When RhPtAgAl (space group F-43m) is calculated with r2SCAN, the density of states within about 0.2 eV of the Fermi level is 0.562 states/eV per atom and the mean Fermi velocity is 4.651 10⁵ m/s.
We ran PBEsol on VNi intermetallic (space group Amm2, no. 38) and found that its volume is 11.6 Å³/atom.
We ran r2SCAN on the zirconium platinum germanide ZrPtGe (space group Pnma, no. 62) (under biaxial strain of +1% in the (001) plane, other dimensions fixed) and found that its mean distance to the nearest neighbour is 2.630 Å, its shortest distance from Ge to its first shell of neighbours is 2.542 Å and its longest distance from Ge to its first shell of neighbours is 2.921 Å.
We ran vdW-DF-cx on LaAu$_3$Al$_2$ intermetallic (space group P6/mmm, no. 191) and found that its energy of formation is -0.59 eV/atom.
We ran r2SCAN on Ag2CdSiSe2Te2 (space group Pm) and found that its volume is 28.5 Å³/atom.
When a two-dimensional (2D) nanosheet of titanium tin selenide TiSn$_3$Se$_8$ (+1.5% in-plane uniaxial strain perpendicular to the shortest lattice vector) is calculated with r2SCAN, the energy relative to the unstrained cell is 1.787 meV/atom and the uniaxial stress, positive in tension is 0.867 N/m.
When the uranium gold silicide UAu$_2$Si$_2$ (space group I4/mmm, no. 139) is calculated with PBEsol, the density is 12.85 g/cm³, the mean distance to the nearest neighbour is 2.550 Å, the lattice constant a is 4.136 Å, the lattice constant c is 10.39 Å and the mean distance from the Au site to its 4 nearest neighbours is 2.533 Å. When UAu2Si2 (I4/mmm) is measured, a = 4.223, c = 10.29 Å (293 K, X-ray powder diffraction).
When CaIrNi intermetallic (space group Imma, no. 74) is calculated with PET-OMat-S (machine-learned potential), the volume is 16.7 Å³/atom.
We ran PET-OMat-S (machine-learned potential) on the ruthenium nickel germanide Ru$_5$Ni$_2$Ge$_4$ (space group P3m1, no. 156) and found that its energy of formation is -0.06 eV/atom.
When the rubidium manganese sulfide RbMnS$_2$ (space group I-4m2, no. 119) is calculated with LDA (remark: not the ground state), the net moment is 0.00 μB/atom.
When Hf3Pd4Si4 (space group Immm) is calculated with MACE-MPA-0 (machine-learned potential), the volume is 16.0 Å³/atom.
We ran PBEsol on CaYPd$_4$Si$_2$P$_2$ (space group P4mm, no. 99) (uniaxially strained by +3% along [110], zero transverse strain) and found that its density of states within about 0.2 eV of the Fermi level is 0.427 states/eV per atom, its energy relative to the unstrained cell is 7.290 meV/atom and its uniaxial stress, positive in tension is 4.641 GPa.
When MnNF (space group Pmn2$_1$, no. 31) (under 2 GPa) is calculated with LDA, the density of states within about 0.2 eV of the Fermi level is 0.510 states/eV per atom and the largest spin moment on one atom is 1.800 μB.
When the scandium indium aluminum oxide ScInAl$_2$O$_6$ (space group Cm, no. 8) is calculated with HSE06, the computed band gap is 5.03 eV.
When K$_3$Na$_2$AuO$_2$Te (space group P-4m2, no. 115) (+1% equibiaxial strain in (001)) is calculated with HLE17, the hole mass (harmonic mean over directions) is 1.530 m_e.
When LaF3 (space group P63/mmc) is calculated with r2SCAN, the energy of formation is -4.53 eV/atom. As measured, LaF3 (P-3c1) has a formation enthalpy of -405 kcal/mol (298 K).
When SiGe$_4$ (space group R-3m, no. 166) (+1% equibiaxial strain in (11-20)) is calculated with MACE-MPA-0 (machine-learned potential), the volume is 23.0 Å³/atom.
When Mn$_2$GeSe$_4$ (space group I-42m, no. 121) (under uniaxial strain of -1.6% in the [001] direction) is calculated with LDA, the net moment is 0.00 μB/atom.
We ran r2SCAN on the nickel cobalt germanide NiCo$_2$Ge$_2$ (space group P4/mbm, no. 127) (under 10 GPa) and found that its lattice constant a is 6.558 Å, its lattice constant c is 2.649 Å, its density is 9.379 g/cm³, its mean distance to the nearest neighbour is 2.329 Å, its shortest distance from Co to its first shell of neighbours is 2.293 Å and its longest distance from Co to its first shell of neighbours is 2.857 Å.
We ran HSE06+D3(BJ) on C$_8$H$_7$ClO$_2$Ru (space group P-1, no. 2) (+2% equibiaxial strain in (001)) and found that its computed smallest direct gap is 4.015 eV.
When the manganese vanadium boride MnV$_5$B$_8$ (space group C2, no. 5) (under biaxial strain of -1.5% in the (100) plane, other dimensions fixed) is calculated with r2SCAN, the net moment is 0.16 μB/atom.
When SnSi$_5$N$_8$ (space group F-43m, no. 216) is calculated with GLLB-SC, the mean electron mass is 0.50 m_e.
We ran r2SCAN on the lithium vanadium oxide Li$_3$VO$_4$ (space group I4/mmm, no. 139) and found that its volume is 8.0 Å³/atom. In experiments on Li3VO4 (Pmn21), the volume is 10.65 Å³/atom (diffraction).
When C32H26P2O4 (space group P-1) is calculated with rVV10, the energy of formation is -0.20 eV/atom.
We ran PBEsol+DMFT on the manganese cobalt silicide Mn$_3$Co$_4$Si (space group I4/mmm, no. 139) and found that its largest lasting moment of a d shell in the paramagnet is 3.262 μB and its largest instantaneous moment of a d shell is 3.482 μB.
We ran MACE-MPA-0 (machine-learned potential) on Pb2LaTaO6 (space group C2/m) (remark: without LO-TO splitting) and found that its top optical phonon is 714 cm-1.
We ran PBEsol on Lu2SSe2 (space group Immm) (-1% uniaxial strain along [001]) and found that its mean electron mass is 0.32 m_e.
When FeNi$_7$ intermetallic (space group P-6m2, no. 187) is calculated with EAM (force field), the bulk modulus is 151 GPa.
When BaPbAs (space group P21/m) (on the lattice of BaSbAs) is calculated with HSE06, the computed band gap is 0.00 eV.
We ran PET-OMat-S (machine-learned potential) on WMoIrCu intermetallic (space group Pmm2, no. 25) and found that its bulk modulus is 257 GPa.
When the zirconium iridium platinum silicide Zr$_2$IrPt$_3$Si$_4$ (space group P-4m2, no. 115) is calculated with r2SCAN, the energy of formation is -1.02 eV/atom.
When the calcium gallium oxide CaGa$_4$O$_7$ (space group C2/c, no. 15) is calculated with r2SCAN, the shortest distance from Ga to its first shell of neighbours is 1.809 Å and the longest distance from Ga to its first shell of neighbours is 1.886 Å.